Simulation summary

| crystal | symmetry | system | method | remark | formation energy [eV/atom] | experimental value |
|---|---|---|---|---|---|---|
| hexagonal lanthanum oxysulphide | - | - | r2SCAN+D4 | - | -3.58 | formation enthalpy -1724 kJ/mol (powder, average of compiled experimental values) |
| VO (vanadium(II) oxide) | I-4m2 | - | DFT-r2SCAN | - | -1.95 | VO (face-centred cubic, NaCl type, Fm-3m): formation enthalpy -432 kJ/mol (298 K) |
| Pd4Ir4Si3Ge | I4mm | - | PET-OMat-S (machine-learned potential) | - | -0.48 | - |
| Pb3HgTe4 | C2/c | P1 configuration, 42% heteroatomic pairs | DFT-PBEsol | - | -0.27 | - |
| Mn2Fe3GaS8 | R-3m | - | DFT-PBEsol | - | -0.52 | - |
| SrWF6 | C2/m | - | BLYP | doubtful: it includes the strain energy of another functional's geometry | -3.05 | - |
| In2GaAs3 | P-4m2 | - | vdW-DF3-opt2 | - | -0.21 | - |
| RbLiCrO4 | P6_3 | - | DFT-r2SCAN | - | -2.16 | - |
| TaRuCo2 | I4/mmm | - | mBEEF | doubtful: it includes the strain energy of another functional's geometry | -0.11 | - |
| SnHgSe2 | I-42d | - | vdW-DF3-opt2 | - | -0.12 | - |
| SnGe4Si7 | P3m1 | - | DFT-r2SCAN | - | 0.06 | - |
| Ba4AgAu2Bi | R-3m | - | DFT-r2SCAN | - | -0.75 | - |
| Cu3Co4Ag | Cm | - | PET-OMat-S (machine-learned potential) | - | 0.15 | - |
| Hf6ZrTiN2 | P4/mmm | - | DFT-PBEsol | - | -0.77 | - |
| AgZn4As3 | R-3m | - | PET-OMAD-S (machine-learned potential) | - | 0.00 | - |
| Pb4CdS4Te | I4/m | - | mBEEF | doubtful: it includes the strain energy of another functional's geometry | -0.49 | - |